Calculations on RbKH2Cl4 (I422) with PET-OMat-S+D3(BJ) (machine-learned potential) yield a bulk modulus of 16 GPa.
With PBEsol, we obtain for indium bismuthide (P4/nmm) (+0.8% (001) biaxial strain) a lattice constant a of 4.935 Å, a lattice constant c of 4.819 Å, a density of 9.164 g/cm³, a mean distance to the nearest neighbour of 3.135 Å, a shortest distance from In to its first shell of neighbours of 3.135 Å and a longest distance from In to its first shell of neighbours of 3.796 Å. In experiments on unstrained InBi (P4/nmm), a = 5.015, c = 4.78 Å.
With PBEsol, we obtain for Ti₂CoAl₃ (R-3m) (under an applied pressure of 2 GPa) a density of states within about 0.2 eV of the Fermi level of 1.029 states/eV per atom.
With LAK, we obtain for Mg₂CdSc₆In₃ (C2/m) (remark: doubtful: it includes the strain energy of another functional's geometry) a formation energy of -0.3 eV per atom.
With HSE06, we obtain for CoNiSi2 (Pmn21) a theoretical band gap of 0.0 eV.
Calculations on tin dioxide (I-4) with PBEsol yield a volume of 24 Å³ per atom. Experiment gives SnO2 (P42/mnm) a volume of 11.91 Å³/atom (diffraction).
Calculations on Ca₃MoO₆ (R-3) with r2SCAN yield a theoretical smallest direct gap of 2.988 eV.
Calculations on Ti₅Te (C2/m) with r2SCAN yield a density of 5.729 g/cm³, a mean distance to the nearest neighbour of 2.814 Å, a lattice constant a of 9.823 Å, a lattice constant b of 3.699 Å, a lattice constant c of 6.157 Å and a β of the conventional cell of 108.0 °.
Calculations on Mn₄CP (I422) with MS-B86bl yield a formation energy of 0.1 eV per atom.
Calculations on Ba₄AsSe₂F (P2/m) with PET-MAD-S 1.6+D3(BJ) (machine-learned potential) yield a shear modulus (Hill average) of 21.24 GPa, a Young's modulus (Hill average) of 52.91 GPa, a Poisson's ratio (Hill average) of 0.246, a longitudinal speed of sound in a polycrystal of 3.587 km/s, a transverse speed of sound in a polycrystal of 2.082 km/s and an elastic Debye temperature of 212.4 K.
Calculations on Ba₂Cu₃S₅ (Cmmm) (+3% (001) biaxial strain) with PET-MAD-S 1.6 (machine-learned potential) yield an energy relative to the unstrained cell of 19.88 meV/atom and a mean in-plane stress, positive in tension of 4.100 GPa.
Calculations on CuNiP (P4/nmm) with r2SCAN yield a volume of 12 Å³ per atom.